{"formula": "HgPt₄Tm", "sg": "F4̄3m, cubic", "xc": "PBEsol", "remark": "4f moments left out", "net magnetic moment μ [μB per atom]": 0.00}
{"formula": "MnCaF₅", "sg": "C2/c, monoclinic", "xc": "PBE", "net magnetic moment μ [μB per atom]": 0.00}
{"formula": "TlCr2F5", "sg": "Immm", "xc": "r2SCAN+U", "net magnetic moment μ [μB per atom]": 0.00}
{"formula": "CsCu2F7", "sg": "Pmc21", "xc": "r2SCAN", "net magnetic moment μ [μB per atom]": 0.00}
{"formula": "ReMnSr₂O₆", "sg": "I4/mmm, tetragonal", "expt.": "ReMnSr2O6 (double perovskite, P21/c): saturation moment per atom 0.28 μB (4.2 K, at 5 T)", "xc": "r2SCAN", "net magnetic moment μ [μB per atom]": 0.30}
{"formula": "vaterite calcium carbonate (Ama2 model)", "xc": "r2SCAN", "net magnetic moment μ [μB per atom]": 0.00}
{"formula": "YLiTe₂", "sg": "Fd3̄m, cubic", "xc": "r2SCAN", "net magnetic moment μ [μB per atom]": 0.00}
{"formula": "TlFeO2", "sg": "I-4", "xc": "r2SCAN+U", "net magnetic moment μ [μB per atom]": 0.14}
{"formula": "MgSiF₆ (magnesium fluorosilicate)", "sg": "Fm3̄m, cubic", "xc": "PBE", "net magnetic moment μ [μB per atom]": 0.00}
{"formula": "MgCe₂B₆C₃", "sg": "P6/mmm, hexagonal", "xc": "r2SCAN", "net magnetic moment μ [μB per atom]": 0.00}
{"formula": "AlMnSi", "sg": "P4mm, tetragonal", "xc": "PBE", "net magnetic moment μ [μB per atom]": 0.01}
{"formula": "SICl3", "sg": "I-43m", "xc": "r2SCAN+D4", "net magnetic moment μ [μB per atom]": 0.00}
{"formula": "KAlTe2", "sg": "C2/c", "xc": "r2SCAN+rVV10", "net magnetic moment μ [μB per atom]": 0.00}
{"formula": "AgAsP3Br", "sg": "P21", "xc": "r2SCAN", "net magnetic moment μ [μB per atom]": 0.00}
{"formula": "TlCuMgSe2", "sg": "I-4m2", "xc": "PBEsol", "net magnetic moment μ [μB per atom]": 0.00}
{"formula": "Bi₂BaTe₄", "sg": "R3̄m, rhombohedral", "xc": "rev-vdW-DF2", "net magnetic moment μ [μB per atom]": 0.00}
{"formula": "ScFe2", "sg": "Imma", "expt.": "ScFe2 (P63/mmc): saturation moment per atom 0.7733 μB (powder, 4 K, magnetometry)", "xc": "r2SCAN", "net magnetic moment μ [μB per atom]": 1.46}
{"formula": "NbOsK₂O₆", "sg": "P6₃mc, hexagonal", "xc": "r2SCAN", "net magnetic moment μ [μB per atom]": 0.00}
{"formula": "zinc-blende InP", "sg": "F-43m", "xc": "HSEsol", "net magnetic moment μ [μB per atom]": 0.00}
{"formula": "GaPbRbO₄", "sg": "I4̄, tetragonal", "xc": "HSE06", "net magnetic moment μ [μB per atom]": 0.00}
{"formula": "Ir₃ZrB₂", "sg": "P6/mmm, hexagonal", "xc": "PBE", "net magnetic moment μ [μB per atom]": 0.00}
{"formula": "AlZn₄P", "sg": "F4̄3m, cubic", "xc": "HSE06", "net magnetic moment μ [μB per atom]": 0.00}
{"formula": "Ba(OH)2·H2O", "sg": "Imm2", "xc": "r2SCAN+rVV10", "net magnetic moment μ [μB per atom]": 0.00}
{"formula": "NaAlSeCl2", "sg": "Ima2", "xc": "r2SCAN", "net magnetic moment μ [μB per atom]": 0.00}
{"formula": "WCrSi₄N₈", "sg": "P6̄m2, hexagonal", "xc": "r2SCAN+rVV10", "net magnetic moment μ [μB per atom]": 0.00}
{"formula": "MnAs₂", "sg": "I4/mcm, tetragonal", "xc": "r2SCAN", "net magnetic moment μ [μB per atom]": 0.00}
{"formula": "SnTi₈", "sg": "Cmcm, orthorhombic", "xc": "PBE", "net magnetic moment μ [μB per atom]": 0.00}
{"formula": "NbRu2Be", "sg": "Fm-3m", "xc": "r2SCAN", "net magnetic moment μ [μB per atom]": 0.00}
{"formula": "FeVF8", "sg": "P21", "xc": "PBE+U", "net magnetic moment μ [μB per atom]": 0.00}
{"formula": "Sn₂K₂S₅", "sg": "C2/c, monoclinic", "xc": "r2SCAN+rVV10", "net magnetic moment μ [μB per atom]": 0.00}
{"formula": "NaSi₂BO₆", "sg": "C2, monoclinic", "xc": "r2SCAN", "net magnetic moment μ [μB per atom]": 0.00}
{"formula": "V₂TaSi", "sg": "P4₂/mmc, tetragonal", "xc": "r2SCAN", "net magnetic moment μ [μB per atom]": 0.00}